Q: What does OFR2 give for MgGeO<sub>3</sub> (magnesium metagermanate) [P2<sub>1</sub>/m]?
A: The orientationally averaged effective hole mass (harmonic average) is 3.214 mₑ.

Task: estimate the r2SCAN+D3(BJ) result for ZrS3 [P21/m] (-0.75% uniaxial strain along [001]).
Answer: orientationally averaged effective hole mass (harmonic average) 0.709 mₑ, strain energy 0.214 meV per atom and longitudinal stress in uniaxial tension (+) or compression (−) -0.360 GPa
As measured, unstrained ZrS3 (P21/m) has a hole mass of 0.49 m_e (along a, nano-ARPES).

Task: estimate the GGA-PBEsol result for Li<sub>4</sub>Sr<sub>4</sub>As<sub>3</sub>P [Pm] (at 2 GPa).
Answer: orientationally averaged effective hole mass (harmonic average) 0.308 mₑ

Q: What does WC give for Mg<sub>2</sub>PbSe<sub>2</sub>Te [Cmc2<sub>1</sub>] (on the lattice of Mg2CdSe2Te)?
A: The orientationally averaged effective hole mass (harmonic average) is 0.748 mₑ.